First-principles data

formula, space group, experiment, theory, isotropic shear modulus [GPa], isotropic Young's modulus [GPa], isotropic Poisson's ratio, elastic constant C11 [GPa], elastic constant C12 [GPa], elastic constant C13 [GPa]
α-cobalt, "P63/mmc, no. 194", "shear modulus 77.3 GPa (ε, hcp), Young's modulus 207 GPa (298 K), Poisson's ratio 0.32 (α (hexagonal)), C11 307 GPa (hcp, 298 K), C12 159 GPa (hexagonal, single crystal, 298 K), C13 103 GPa (single crystal, 298 K)", vdW-DF2, 81.6, 212, 0.300, 289, 142, 100
Bi12GeO20, I23, "shear modulus 32 GPa, Young's modulus 82 GPa, Poisson's ratio 0.28, C11 128 GPa (point group 23, single crystal), C12 30.5 GPa (single crystal, constant electric field)", BEEF-vdW, 27.7, 69.8, 0.262, 102, 22.2, 22.2
scheelite calcium tungsten oxide, -, "shear modulus 37.18 GPa (tetragonal, 295 K, Hill average of measured adiabatic single-crystal elastic constants), Young's modulus 96 GPa, Poisson's ratio 0.293 (tetragonal, 295 K, Hill average of measured adiabatic single-crystal elastic constants), C11 152.3 GPa (1.5 K, ultrasound velocities), C12 65.9 GPa (4.2 K, ultrasound velocities), C13 50.4 GPa (single crystal, 293 K)", r²SCAN+rVV10, 39.4, 103, 0.308, 161, 73.0, 50.1
cubic rubidium tetrahydroborate, "F-43m, no. 216", -, r²SCAN+D3, 9.35, 23.4, 0.251, 39.6, 3.7, 3.7
γ'-MoC, P63/mmc, "MoC (phase not stated): Poisson's ratio 0.2038 (298 K, sample density 7.60 g/cm3, not fully dense)", revPBE+D3, 147, 387, 0.319, 530, 175, 337
sodium nitrite, "Imm2, no. 44", -, hybrid DFT (HSE06), 12.7, 32.8, 0.293, 32.0, 18.1, 12.3
CrPdO2 delafossite, -, -, DFT (LDA), 63.1, 171, 0.355, 213, 123, 183
chalcopyrite cadmium germanium arsenide, "I-42d, no. 122", "shear modulus 28 GPa, Young's modulus 74 GPa, Poisson's ratio 0.32, C11 94.5 GPa (tetragonal, single crystal, 298 K), C12 59.6 GPa (chalcopyrite, single crystal, 290 K, ultrasonic wave velocity), C13 59.7 GPa (chalcopyrite, single crystal, 290 K, ultrasonic wave velocity)", revPBE+D3, 26.9, 70.4, 0.308, 87.7, 48.7, 50.5
chalcopyrite copper aluminum sulfide, "I-42d, no. 122", -, BEEF-vdW, 34.6, 89.9, 0.300, 102, 57.9, 61.9
Cu6Sn5, C2/c, "shear modulus 32.68 GPa (293 K, from Young's modulus and Poisson's ratio measured in compression), Young's modulus 112.3 GPa (η, monoclinic), Poisson's ratio 0.31 (ultrasonic pulse-echo)", DFT (r2SCAN), 43.9, 114, 0.297, 162, 60.7, 61.1
Na3Li(SO4)2·6H2O, R3c, -, rVV10, 16.4, 42.7, 0.301, 59.6, 24.4, 23.4
Ta4AlC3, P63/mmc, "shear modulus 132 GPa, Young's modulus 324 GPa (β, 413 MAX phase), Poisson's ratio 0.23 (β)", r²SCANh, 161, 401, 0.241, 501, 147, 142